## rhombohedral TiBaF6 in R-3m, no. 166, (11-20)-oriented surface, 11.1 Å film
HISS+SOC results
computed Eg: 7.64 eV

## rhombohedral ordered Zr0.5Ti0.5As in R3m, no. 160
HSE06 hybrid DFT results
computed Eg: 0.00 eV

## γ′-GaSe, ultrathin sheet, 2 layers
HSE12s results
computed Eg: 2.41 eV
experiment: GaSe (single tetralayer (Se-Ga-Ga-Se), P-6m2): optical gap = 3.3 eV (monolayer, cathodoluminescence)

## trigonal Cu2Ag3Co in P3m1, no. 156, (11-20)-oriented surface, 6.8 Å film
HSE06 hybrid DFT results
computed Eg: 0.00 eV

## Bi2Se2Te in Immm, (100) surface, 10.6 Å film
DFT-LDA results
computed Eg: 0.36 eV
experiment: bulk Bi2Se2Te (alloy, R-3m): band gap = 0.25 eV (ARPES at 10-80 K)

## tetragonal AuFrI2Cl in I4/mmm, no. 139
HISS results
computed Eg: 1.53 eV

## orthorhombic Sc3Se2S in Immm, no. 71, (001)-oriented surface, 11.4 Å film
HSE06 hybrid DFT results
computed Eg: 0.00 eV

## tetragonal Al2YLa in P4/mmm, no. 123, (110)-oriented surface, 20.6 Å film
HSE06 hybrid DFT results
computed Eg: 0.00 eV